Calculated properties

Ti$_2$NbCo$_3$ in Amm2, at 10 gigapascals by GGA-PBEsol → volume 12.6 Å³ per atom
Y4In2O in P21/m, -1% biaxial strain in the (001) plane by r²SCAN → volume 26.1 Å³ per atom
K2TiN2 in P-3m1, -2.4% biaxial strain in the (0001) plane by HSE06 → volume 17.7 Å³ per atom
MnRhNiAl in Pmmm by LDA → volume 12.2 Å³ per atom
Ta$_4$N$_5$ in I4/m, uniaxial [100] strain of -3% by r²SCAN → volume 11.0 Å³ per atom
SrSnTeO$_6$ in P312 by MACE-MPA-0 (machine-learned potential) → volume 15.3 Å³ per atom
Ba$_2$TiSnS$_6$ in P4mm, biaxially strained by -1.6% in the (001) plane by LDA (remark: doubtful: it relaxed to a cell whose proportions differ from the given one's by over 8%) → volume 23.4 Å³ per atom
Be$_2$HgZn$_2$Se$_5$ in R3m, uniaxial [11-20] strain of -0.75% by GGA-PBEsol → volume 21.3 Å³ per atom
Mn$_5$B$_6$ in Cmmm, FM by GGA-PBEsol → volume 7.8 Å³ per atom
Sc$_4$In$_3$N$_7$ in I4/mmm, biaxially strained by +1% in the (001) plane by GGA-PBEsol → volume 12.0 Å³ per atom
O$_2$BrF in Cc by r2SCAN+D3(BJ) → volume 15.9 Å³ per atom
cubic perovskite BaNbO$_3$ in Pm-3m, at 3 gigapascals by vdW-DF3-opt2 → volume 13.6 Å³ per atom [expt.: BaNbO3 (Pm-3m) at ambient pressure: volume 13.18 Å³/atom (diffraction)]
LaIrSi in P2$_1$3, at 1 gigapascals by GGA-PBEsol → volume 21.3 Å³ per atom [expt.: LaIrSi (P213) at ambient pressure: volume 21.47 Å³/atom (diffraction)]
YCuTe$_2$ in P-3m1 by GGA-PBEsol → volume 24.6 Å³ per atom
Au$_7$Ni$_3$ in C2/m by N12 → volume 15.3 Å³ per atom
B2 CoGa in Pm-3m, at 20 gigapascals by r2SCAN+SOC → volume 10.6 Å³ per atom [expt.: CoGa (Pm-3m) at ambient pressure: volume 11.92 Å³/atom (diffraction)]
MgPbSSe in R3m by GGA-PBEsol → volume 22.9 Å³ per atom
RuSe2 in P42/mnm by LAK → volume 21.3 Å³ per atom [expt.: RuSe2 (Pa-3): volume 17.41 Å³/atom (diffraction)]
Y$_2$NiGe$_3$ in P6/mmm, biaxially strained by +1.5% in the (11-20) plane by GGA-PBEsol → volume 19.5 Å³ per atom
CsPrS2 in R-3m by r²SCAN → volume 31.7 Å³ per atom
In$_8$B$_2$AsPSb$_8$ in C222 by GGA-PBEsol → volume 29.3 Å³ per atom
ScCsTe2O8 in P-3m1 by GAM → volume 21.3 Å³ per atom
C$_2$H$_6$Zn in P2$_1$/c, at 2 gigapascals by r2SCAN+D3(BJ) → volume 8.0 Å³ per atom [expt.: C2H6Zn (P21/c) at ambient pressure: volume 10.61 Å³/atom (150 K, diffraction)]
Cu$_2$ZnSnSe$_2$Te$_2$ in C2 by r²SCAN → volume 25.8 Å³ per atom
Ga$_3$Al$_5$PAs$_7$ in Pm, uniaxial [001] strain of +0.8% by HSE06 → volume 22.6 Å³ per atom
Ga2Al3BAs6 in Cm, -1.2% biaxial strain in the (010) plane by r²SCAN → volume 20.9 Å³ per atom
GaAl$_5$P$_6$ in P31m, uniaxial [11-20] strain of +1% by GGA-PBEsol → volume 20.5 Å³ per atom
RbNaCu$_4$Cl$_4$I$_2$ in Pm by SG4 → volume 25.3 Å³ per atom
MgZnO2 in C2/m, at 8 GPa by rigid-ion Morse (force field) → volume 8.9 Å³ per atom
NaSrSb in P6$_3$/mmc, uniaxial [1-100] strain of +0.5% by GGA-PBEsol → volume 30.9 Å³ per atom
Ru$_2$CuAl$_4$ in R-3m by SevenNet-0 (machine-learned potential) → volume 14.0 Å³ per atom
fcc aluminum by WC → volume 16.2 Å³ per atom [expt.: volume 16.41 Å³/atom (diffraction)]